DFT results

Cd₅S₃SeTe (112̄0) (R3m), 4.2 Å film
functional: GGA-PBE
conduction band minimum below the vacuum level: 3.68 eV

WHfSe₄ (Cm), 2D form, 1 layer
functional: LDA
near-Fermi-level density of states (DOS, window half-width ≈ 0.2 eV): 0.538 states/eV per atom

In₂AlN₃ (Imm2), neutral hydrogen interstitial (Hᵢ), 30-atom cell
functional: GGA-PBEsol
largest displacement magnitude among host-lattice atoms: 0.174 angstrom

In₃Ga₃Se₄Te₂ (Cm), 2D form, 1 layer
functional: PBE+D3(BJ)
cleavage energy Ecl: 0.31 J/m2

K₃Cl₂Br (P3̄m1), neutral chlorine on the bromine site (ClBr), 36-atom cell, from the pure elements
functional: MACE-MPA-0 (machine-learned potential)
energy of formation: -0.36 eV

wurtzite BP (P63mc)
functional: GGA-PBE
E_f: -0.42 eV per atom
experiment: BP (F-43m): formation enthalpy = -115 kJ/mol, or -0.598 eV per atom (give or take 0.024, from β-rhombohedral boron and white phosphorus, at 298 K, by fluorine combustion calorimetry)

MgZnTe2 (R3m), neutral Zn vacancy (site 1 of 2), 32-atom cell, from the pure elements
functional: r2SCAN+D3(BJ)
remark: doubtful: it includes the strain energy of another functional's geometry
energy of formation: 2.93 eV

GaAl5As6 (Pmm2), Ge substituting for As (site 3 of 4), 1 in 24
functional: GGA-PBE
remark: doubtful: it includes the strain energy of another functional's geometry
substitution energy E_sub: 1.53 eV